{"compound": "SiBiTe3", "space_group": "R-3", "system": "sheet, 1 layer", "experimental value": "bulk SiBiTe3 (R-3): band gap = 0.25 eV (infrared absorption edge)", "method": "sX-LDA", "computed bandgap [eV]": 1.7}
{"compound": "monoclinic RuBiAs", "space_group": "P2_1/c, monoclinic", "method": "PBEsol", "electronic density of states near the Fermi level (within about 0.4 eV) [states/eV per atom]": 0.647, "Voigt–Reuss–Hill shear modulus [GPa]": 40.08, "Young's modulus (Voigt–Reuss–Hill average) [GPa]": 107.7, "Hill-averaged Poisson ratio": 0.343, "longitudinal sound velocity v_l (polycrystalline) [km/s]": 4.046, "polycrystalline transverse sound velocity [km/s]": 1.977}
{"compound": "tetragonal Hf5PtZn4", "space_group": "P4/mmm, tetragonal", "method": "PET-OMat-S (machine-learned potential)", "wavenumber of the lowest-lying optical phonon at the Brillouin zone centre (negative if imaginary) [cm^-1]": 43.93}
{"compound": "rhombohedral Ga4Al2N3P3", "space_group": "R3, rhombohedral", "method": "SevenNet-l3i5 (machine-learned potential)", "incompressibility [GPa]": 79}
{"compound": "tetragonal NbRh2Pt", "space_group": "P4/mmm, tetragonal", "system": "titanium-for-niobium substitution (Ti_Nb), 1 in every 8 substituted", "method": "r2SCAN", "length of lattice vector a [Å]": 3.923, "lattice parameter c [Å]": 3.832, "doped-site bond distance d_avg, averaged over the 12 nearest neighbours [Å]": 2.749, "change in average atomic volume [%]": -0.463}
{"compound": "Y2NiF8", "space_group": "C2/m", "system": "(110) surface, 11.0 Å film", "method": "HSE06", "mean NN distance [Å]": 2.044, "vertical distance between the film's topmost and bottommost nuclei [Å]": 10.75, "shortest interatomic distance [Å]": 1.912}
{"compound": "triclinic Re3P4", "space_group": "P-1, triclinic", "system": "tungsten-for-rhenium substitution (W_Re) (11-fold site), 1 in every 15 substituted", "method": "AM05", "electronic density of states near the Fermi level (within about 0.4 eV) [states/eV per atom]": 0.412}
{"compound": "SrAu3", "space_group": "R-3m", "system": "(11-20) surface, 4.7 Å film", "method": "r2SCAN", "electronic density of states near the Fermi level (within about 0.2 eV) [states/eV per atom]": 0.264}
{"compound": "orthorhombic NbCoAl(100)", "space_group": "Pnma, orthorhombic", "system": "9.0 Å thick", "method": "PBEsol", "electronic density of states near the Fermi level (within about 0.2 eV) [states/eV per atom]": 0.873}
{"compound": "Ni2AgAl3", "space_group": "P3m1", "method": "r2SCAN", "electronic density of states near the Fermi level (within about 0.4 eV) [states/eV per atom]": 0.464}
{"compound": "monoclinic MoWPt4", "space_group": "C2/m, monoclinic", "method": "PBEsol+DMFT", "largest paramagnetic-state d-shell local moment at long times [μB]": 0.134, "max. d-shell μ_inst [μB]": 1.777, "ratio of the quasiparticle effective mass to the band mass": 1.043}
{"compound": "tetragonal LaNi2BiSb", "space_group": "P4/nmm, tetragonal", "method": "MACE-MPA-0 (machine-learned potential)", "remark": "without LO-TO splitting", "highest phonon wavenumber at q = 0 (without LO–TO splitting) [cm^-1]": 218}
{"compound": "tetragonal Sr2BiF2(101)", "space_group": "I4/mmm, tetragonal", "system": "11.6 Å thick", "method": "r2SCAN+SOC", "remark": "doubtful", "electronic density of states near the Fermi level (within about 0.2 eV) [states/eV per atom]": 0.133}
{"compound": "monoclinic Hf5TaC6", "space_group": "C2/m, monoclinic", "method": "PET-OMAD-S (machine-learned potential)", "volume [Å³/atom]": 12}
{"compound": "hexagonal Gd2O3", "space_group": "P-3m1, trigonal", "method": "PBEsol", "maximum site-projected spin moment [μB]": 6.778}
{"compound": "tetragonal Ba2CoN2(001)", "space_group": "I4/mmm, tetragonal", "system": "6.3 Å thick", "method": "LDA", "electronic density of states near the Fermi level (within about 0.2 eV) [states/eV per atom]": 0.515, "spin polarization near E_F [%]": 72.32, "maximum site-projected spin moment [μB]": 0.726, "spin-orbit-induced magnetic anisotropy energy (positive for an easy axis) [meV atom⁻¹]": -0.036, "MAE per unit area of the film (positive for easy axis) [mJ/m²]": -0.180, "μ_orb of the most magnetic element [μB]": 0.000}
{"compound": "tetragonal V8W(101)", "space_group": "I4/mmm, tetragonal", "system": "11.3 Å thick", "method": "HSE06", "vacuum work function [eV]": 3.8}
{"compound": "MgLi3", "space_group": "Pm-3m", "method": "LDA", "electronic density of states near the Fermi level (within about 0.4 eV) [states/eV per atom]": 0.417}
{"compound": "NiRe2O8", "space_group": "P-3m1", "system": "W substituting for Re, 1 in 6", "method": "rVV10", "remark": "doubtful: the cell isn't fully relaxed", "computed widest gap in the density of states around E_F [eV]": 1.372, "computed energy gap between occupied and unoccupied states [eV]": 0.000}
{"compound": "tetragonal MnSi2", "space_group": "I4/mmm, tetragonal", "method": "HISS", "electronic density of states near the Fermi level (within about 0.2 eV) [states/eV per atom]": 0.126, "spin polarization near E_F [%]": 88.33, "maximum site-projected spin moment [μB]": 1.420}
{"compound": "rhombohedral Al6C3N2", "space_group": "R-3m, rhombohedral", "system": "tellurium-for-nitrogen substitution (Te_N), 1 in every 8 substituted", "method": "HSE06", "remark": "doubtful", "total spin magnetic moment of the cell [μB]": 0.500, "maximum site-projected spin moment [μB]": 0.016}
{"compound": "Ti4C3Sb", "space_group": "P63/mmc", "method": "PET-MAD-S 1.6 (machine-learned potential)", "E_f [eV atom⁻¹]": -1.0}
{"compound": "tetragonal SrPd4Si2(001)", "space_group": "P4_2/mnm, tetragonal", "system": "7.5 Å thick", "method": "HSE06", "computed bandgap [eV]": 0.0}
{"compound": "tetragonal Si2C(100)", "space_group": "I-4m2, tetragonal", "system": "8.1 Å thick", "method": "MACE-MPA-0 (machine-learned potential)", "surface energy per unit area [J m-2]": 1.7}